Calculated properties

Calculations on CsCl-type TbMg with r²SCAN yield a volume of 27.5 Å^3/atom. When it is measured, the volume is 27.35 Å³/atom (diffraction). Calculations on a (1 0 1)-oriented D022 TiAl3 surface (I4/mmm) with r²SCAN yield an E_vac − E_F of 4.38 eV.